DFT results

Formula & Space group & System & experimental value & Theory & Remark & Highest-frequency Γ mode without LO–TO splitting [1/cm] \\
\hline
La3Zn2Ga4 & C2/m & - & - & SevenNet-0 (machine-learned potential) & without LO-TO splitting & 175 \\
La2AsTe & P6_3/mmc, no. 194 & - & - & GGA-PBEsol & without LO-TO splitting & 176 \\
Sr4Hg3Ga & Pmm2 & - & - & PET-MAD-S 1.6 (machine-learned potential) & without LO-TO splitting & 127 \\
Nb2Mn & I4/mmm, no. 139 & - & - & HSE & without LO-TO splitting & 287 \\
BaSrTl2I6 & R3 & - & - & GGA-PBEsol & without LO-TO splitting & 117 \\
NbNi & Pmma, no. 51 & - & - & PET-OMat-S (machine-learned potential) & without LO-TO splitting & 249 \\
TiPdPb & F-43m, no. 216 & - & - & EAM (force field) & without LO-TO splitting & 163 \\
LiYO2 & P4/nmm, no. 129 & - & - & MACE-MPA-0+D3(BJ) (machine-learned potential) & without LO-TO splitting & 705 \\
Np & P4/nmm, no. 129 & +3% (001) biaxial strain & - & CHGNet 0.3.0 (machine-learned potential) & doubtful: it relaxed to a cell whose proportions differ from the given one's by over 8%; without LO-TO splitting & 148 \\
CaYPd2Sn2 & P-3m1 & - & - & GGA-PBEsol & without LO-TO splitting & 205 \\
Mo3Co2Ni & P-6m2, no. 187 & - & - & PET-OMat-S (machine-learned potential) & without LO-TO splitting & 238 \\
Ge3Pb3C4 & R3m, no. 160 & - & - & SevenNet-l3i5 (machine-learned potential) & doubtful: it relaxed to a cell whose proportions differ from the given one's by over 8%; without LO-TO splitting & 831 \\
Mg2HgSnSe4 & Pmm2 & - & - & GGA-PBEsol & without LO-TO splitting & 218 \\
Cr2WCo5 & Cmmm & - & - & SevenNet-0 (machine-learned potential) & without LO-TO splitting & 255 \\
Ba2BiNbO6 & P-1 & - & - & SevenNet-0 (machine-learned potential) & without LO-TO splitting & 721 \\
Ca6SO2Br6 & P-31m, no. 162 & - & - & rVV10 & without LO-TO splitting & 324 \\
TiVHf2S8 & P-3m1, no. 164 & - & - & rVV10 & without LO-TO splitting & 342 \\
Ge2Si5C5Sn2 & R3m, no. 160 & - & - & MACE-MPA-0 (machine-learned potential) & without LO-TO splitting & 740 \\
La2N3 & P-3m1, no. 164 & - & - & GGA-PBEsol & without LO-TO splitting & 377 \\
PbSnSTe & P4/mmm, no. 123 & - & - & PET-MAD-S 1.6 (machine-learned potential) & without LO-TO splitting & 100 \\
SrC2 & P-1, no. 2 & at the lattice parameters of CaC2 & unstrained SrC2 (I4/mmm): highest zone-centre phonon 1847 cm⁻¹ (powder, Raman) & PET-OMAD-S (machine-learned potential) & without LO-TO splitting & 1922 \\
Y2MnNi4As3 & P-4m2, no. 115 & - & - & MACE-MPA-0 (machine-learned potential) & without LO-TO splitting & 277 \\
Sc4Y3Te & Cmmm, no. 65 & - & - & PET-OMat-S (machine-learned potential) & without LO-TO splitting & 237 \\
SrCaOsH6 & F-43m & - & - & MACE-MPA-0 (machine-learned potential) & without LO-TO splitting & 1865 \\
Al4PAs3 & Amm2 & - & - & GGA-PBEsol & without LO-TO splitting & 400 \\
HfZr2S4Se2 & P-3m1, no. 164 & - & - & MACE-MPA-0+D3(BJ) (machine-learned potential) & without LO-TO splitting & 324 \\
Re3Cr2 & P4/mmm & - & - & PET-OMat-S (machine-learned potential) & without LO-TO splitting & 228 \\
CO2 & Pbcn & -2.25% biaxial strain in the (100) plane, other dimensions held & CO2 (alpha-CO2 (cubic), Pa-3): highest zone-centre phonon 2344 cm⁻¹ (film, 65 K, infrared transmission spectroscopy) & rVV10 & without LO-TO splitting & 2312 \\
MgCd3Zn6S10 & Pm, no. 6 & - & - & PET-MAD-S 1.6+D3(BJ) (machine-learned potential) & without LO-TO splitting & 394 \\
RhAgRu6 & P2/m, no. 10 & - & - & GGA-PBEsol & without LO-TO splitting & 263 \\
C5H9I4Hg2NO2 & P1 & - & - & SevenNet-0+D3(BJ) (machine-learned potential) & without LO-TO splitting & 3262 \\
Al3As2Sb & Immm & - & - & MACE-MPA-0 (machine-learned potential) & without LO-TO splitting & 269 \\